Simulation summary

compound & symmetry & system & theory & result & experiment \\
\hline
WFeBi2 & P-3m1 & - & r²SCAN+rVV10 & volume per atom 24.7 Å^3/atom & - \\
trigonal Sb₂B₃N₃Te₃ & P321 & (0001) face & DFT (r2SCAN) & surface energy γ 0.03 J/m2 & - \\
AlTiS3 & C2/m & - & r²SCAN+rVV10 & volume per atom 18.2 Å^3/atom & - \\
NiAs-type iron selenide & - & - & DFT (r2SCAN) & volume per atom 17.7 Å^3/atom & volume 17.06 Å³/atom (diffraction) \\